Simulation summary

GGA-PBEsol run on Zn2PN3 in Cmc21 finished: calculated energy band gap = 2.67 eV; vs observed: optical gap = 3.7 eV (at an unstated temperature, by diffuse reflectance spectroscopy, on a powder)
HSE run on In7As4Sb3 in #146 finished: atomic volume = 31.0 Å3/atom
HISS run on Cr3Au5 in #65 (remark: not the ground state) finished: calculated energy band gap = 0.00 eV
r²SCAN run on stannite copper zinc germanium sulfide in #121, uniaxial ε_[001] = +3%, ε_⊥ = 0 finished: strong-absorption onset (α = 10 μm⁻¹) = 1.801 eV, reflectivity R(λ = 589 nm) = 26.55 %, refractive index at 589 nm = 2.959, k (589 nm) = 0.665, refractive index at 193 nm = 2.543, k (193 nm) = 1.526; vs observed: unstrained Cu2ZnGeS4 (phase not stated): refractive index = 2.65 (at 886 nm, at photon energy 1.4 eV)
EAM (force field) run on CoPt2Ni8 in C2/m, +1% biaxial strain in the (010) plane finished: strain energy E_s = 1.229 meV atom⁻¹, half-trace of the in-plane stress tensor (compression negative) = 1.691 GPa
GGA-PBEsol run on BeMgO2 in #122 finished: atomic volume = 9.1 Å3/atom
LDA run on C3H6N8 in #2, P = 2 GPa finished: calculated energy band gap = 3.83 eV
TASK run on C14H8Se2 in P21/c, -1% biaxial strain in the (100) plane finished: harmonic average of the effective mass of holes over crystal directions = 3.469 mₑ
r2SCAN-L run on YNiGeSi in #63 (remark: doubtful: it includes the strain energy of another functional's geometry) finished: E_f = -0.77 eV/atom
r2SCAN+SOC run on ZrIrSn in #189 finished: atomic volume = 19.3 Å3/atom; vs observed: volume = 18.88 Å³/atom (diffraction)
HSE run on Li2Lu2Pd2SiGe in #160 finished: calculated minimum direct band gap = 1.156 eV, harmonic average of the effective mass of holes over crystal directions = 0.190 mₑ
GGA-PBEsol run on Au3Ga in #71 finished: lattice constant a = 3.640 Å, unit-cell edge length c = 8.864 Å, crystal density = 16.17 g/cc, average nearest-neighbor distance = 2.718 Å, shortest Au–X distance (X any atom) = 2.697 Å
HSE run on AlB4NP4 in #160, P = 5 GPa finished: DOS within ~0.2 eV of E_F = 0.128 states/eV per atom
GGA-PBEsol run on Sc3TlO in #221 finished: compression modulus = 110 GPa
HSE06@PBE run on Sr3Ta2O8 in R-3m, -1% uniaxial strain along [1-100] (remark: doubtful: the cells may differ in a second way, such as a distortion that only some of them made, so their differences needn't come from the stated change) finished: calculated minimum direct band gap = 5.747 eV
GGA-PBEsol run on ordered Hg0.75Zn0.25Se in #38 finished: lattice constant a = 4.244 Å, lattice constant b = 8.513 Å, unit-cell edge length c = 12.07 Å, crystal density = 7.488 g/cc, average nearest-neighbor distance = 2.556 Å
GGA-PBEsol run on GdAgAl4Ge2 in R-3m finished: total magnetic moment per atom = 0.88 Bohr magnetons per atom
GGA-PBEsol run on CdScAu in #189, lattice parameters set to MgScAu values finished: DOS within ~0.2 eV of E_F = 0.761 states/eV per atom
GGA-PBEsol run on La2Au4AgSn3 in #115 finished: atomic volume = 23.2 Å3/atom
HSE run on Cu3TeS3F in #160 finished: E_f = -0.49 eV/atom
HSE run on BeTiIrGa in #216 finished: E_f = -0.64 eV/atom
MACE-MPA-0 (machine-learned potential) run on Sc4TiNi5 in #123 finished: compression modulus = 112 GPa
GGA-PBEsol run on CrFe2Ni9 in #123 finished: compression modulus = 227 GPa
LDA run on NbMo2O8 in P-3m1 (remark: doubtful: it includes the strain energy of another functional's geometry) finished: E_f = -2.46 eV/atom